{"formula": "monoclinic Nb3WNi4Si4", "sg": "Pm, monoclinic", "case": "-1.6% equibiaxial strain in (001)", "xc": "DFT (LDA)", "volume per atom [Å3/atom]": 12.6}
{"formula": "tetragonal Cd2HgS3", "sg": "I-4m2, tetragonal", "case": "-1% equibiaxial strain in (001)", "xc": "DFT (r2SCAN)", "strain-induced change in total energy [meV per atom]": 0.832, "average of the two in-plane principal stresses (tension taken as positive) [GPa]": -0.452}
{"formula": "cubic lanthanum aluminate", "sg": "Pm-3m, cubic", "case": "-2.25% equibiaxial strain in (001)", "xc": "PET-MAD-S 1.6 (machine-learned potential)", "volume per atom [Å3/atom]": 10.5, "observed": "unstrained LaAlO3 (Pm-3m): volume 11.08 Å³/atom (diffraction)"}
{"formula": "Ca2Bi2Se5", "sg": "P-3m1", "xc": "DFT (LDA)", "volume per atom [Å3/atom]": 26.2}
{"formula": "orthorhombic MnFe3Co2Ni2", "sg": "Fmmm, orthorhombic", "case": "+2% equibiaxial strain in (001)", "xc": "DFT-PBE", "longest Ni bond length in the first coordination shell [Å]": 3.144, "strain perpendicular to the (001) plane [%]": -1.887}
{"formula": "hexagonal PbCdS2", "sg": "P-6m2, hexagonal", "xc": "rVV10", "E_f [eV per atom]": -0.41}
{"formula": "BiSnSbS4", "case": "nanosheet", "xc": "WC", "remark": "doubtful", "ionization potential [eV]": 5.84}
{"formula": "tetragonal HfNbCN", "sg": "P4/mmm, tetragonal", "xc": "DFT-PBEsol", "crystallographic density Dx [g/cm^3]": 10.97, "mean distance to the closest neighbouring atom [Å]": 2.224, "lattice constant a [Å]": 3.182, "lattice parameter c [Å]": 4.447, "average nearest-neighbor distance at the 6-coordinate Hf site [Å]": 2.241}
{"formula": "tetragonal MgSn3Cd2O6", "sg": "P4mm, tetragonal", "case": "external pressure of 4.5 GPa", "xc": "optB88-vdW", "mh* (harmonic average over directions) [m_e]": 0.715}
{"formula": "tetragonal ordered Al0.5In0.5N", "sg": "P-4m2, tetragonal", "xc": "PBE0", "calculated minimum direct energy gap [eV]": 2.807, "observed": "Al0.5In0.5N (alloy, wurtzite, P63mc): optical gap 2.56 eV (film, sputtered on sapphire, degenerate n-type 10^20-10^21 cm-3, Burstein-Moss shifted)"}
{"formula": "Ti2Ta2Co5Ni", "sg": "P4mm", "case": "+2% uniaxial strain along [001]", "xc": "PET-OMat-S (machine-learned potential)", "strain-induced change in total energy [meV per atom]": 2.947, "uniaxial tensile stress (negative in compression) [GPa]": 3.517}
{"formula": "cubic Cs2NaSbCl6", "xc": "DFT-PBEsol", "elastic constant C44 [GPa]": 7.92, "Voigt-Reuss-Hill Poisson ratio ν_VRH": 0.279, "longitudinal sound speed in the polycrystalline material [km s⁻¹]": 3.222, "transverse wave speed cT in a polycrystalline solid [km s⁻¹]": 1.784, "θD from elastic constants [K]": 189.3}
{"formula": "rhombohedral LiGaSe2 (lithium gallium selenide)", "sg": "R3m, rhombohedral", "xc": "PET-OMAD-S (machine-learned potential)", "lowest optical-branch frequency at the BZ center (negative for an imaginary mode) [cm^-1]": 52.70}
{"formula": "Hf3W3Ga2", "sg": "R32", "xc": "PET-OMat-S (machine-learned potential)", "GH [GPa]": 25.68, "Young's modulus E in the Hill approximation [GPa]": 72.92, "elastic constant C11 [GPa]": 216.5, "elastic constant C12 [GPa]": 131.7, "elastic constant C13 [GPa]": 132.4, "elastic constant C33 [GPa]": 159.7}
{"formula": "Ge5Si3", "sg": "Cm", "case": "-3% biaxial strain in the (001) plane", "xc": "DFT-PBE", "volume per atom [Å3/atom]": 21.5}
{"formula": "CsCdBr3", "sg": "P63/mmc", "xc": "DFT-PBE", "lattice constant a [Å]": 7.893, "lattice parameter c [Å]": 6.913, "crystallographic density Dx [g/cm^3]": 4.318, "mean distance to the closest neighbouring atom [Å]": 3.045, "observed": "a = 7.675, c = 6.722 Å (X-ray diffraction), density 4.77 g/cm³ (hexagonal)"}
{"formula": "Heusler Cu2CoSn", "case": "external pressure of 8 GPa", "xc": "DFT (r2SCAN)", "ΔV/V0 [%]": -4.933}
{"formula": "rhombohedral LiSbTi2S6", "sg": "R3, rhombohedral", "xc": "DFT-PBE", "volume per atom [Å3/atom]": 20.3}
{"formula": "trigonal Ti3CN2", "sg": "P-3m1, trigonal", "xc": "MACE-MPA-0 (machine-learned potential)", "remark": "without LO-TO splitting", "top zone-centre optical mode [cm^-1]": 623}
{"formula": "alpha-beryllium chloride", "case": "+2.4% equibiaxial strain in (001)", "xc": "r²SCAN+D3(BJ)", "longest Cl bond length in the first coordination shell [Å]": 2.026, "strain perpendicular to the (001) plane [%]": -0.219}
{"formula": "tetragonal ordered Ge0.5Si0.5S2", "sg": "I-4, tetragonal", "xc": "DFT-PBE", "bulk elastic modulus [GPa]": 22}
{"formula": "CdSnO3", "sg": "R32", "case": "+3% biaxial strain in the (11-20) plane", "xc": "DFT-PBEsol", "calculated minimum direct energy gap [eV]": 0.328, "observed": "unstrained CdSnO3 (Pnma): band gap 3.0 eV (powder)"}
{"formula": "tetragonal SrCu2O2", "sg": "I41/amd, tetragonal", "case": "+3% equibiaxial strain in (001)", "xc": "DFT-PBE", "strain-induced change in total energy [meV per atom]": 5.108, "average of the two in-plane principal stresses (tension taken as positive) [GPa]": 2.148}
{"formula": "γ-copper(I) bromide", "sg": "F-43m, cubic", "case": "+2% [111] uniaxial strain", "xc": "optB86b-vdW", "remark": "without LO-TO splitting", "top zone-centre optical mode [cm^-1]": 136, "observed": "unstrained CuBr (F-43m): highest zone-centre phonon 138 cm⁻¹ (single crystal, 80 K, Raman)"}